DFT results

| crystal | space group | system | method | remark | result | measured |
|---|---|---|---|---|---|---|
| TiNbO4 | - | (010) film, about 10 Å thick ({110} on the underlying tetragonal axes), with S for the outermost O | PW91 | - | work function 5.0 eV | - |
| Au3K3Sb2 | R-3m | - | PBEsol | - | volume 29 Å³ per atom | volume = 29.83 Å³/atom (diffraction) |
| Al4P2AsSb (11-20) surface | R3m | 4.0 Å film | PBE+D3(BJ) | - | ionization potential 5.7 eV | - |
| TiSi | Cmmm | - | PBE | doubtful: it includes the strain energy of another functional's geometry | energy of formation -0.5 eV per atom | TiSi (orthorhombic, Pnma): formation enthalpy = -39.2 kcal/mol |
| SnGe2SeTe2 | P3m1 | substitutional Sb on the Ge site (next to 6 Te), 1 in 8 | LDA | - | substitution energy 0.6 eV | - |
| thallous chloride (001) surface | Fm-3m | 16.3 Å film | PBEsol | doubtful: it includes the strain energy of another functional's geometry | surface energy 0.1 J/m² | - |
| GaInSbAs (11-20) surface | R3m | 10.8 Å film | PET-OMat-S+D3(BJ) (machine-learned potential) | - | surface energy 0.7 J/m² | - |
| NbMo3O8 | - | sheet | PBEsol | - | mean distance to the nearest neighbour 2.025 Å; height between the outermost atoms 2.398 Å; lattice constant a 5.683 Å; mean distance from Mo to its 6 nearest neighbours 2.024 Å; mean distance from Nb to its 6 nearest neighbours 2.053 Å | - |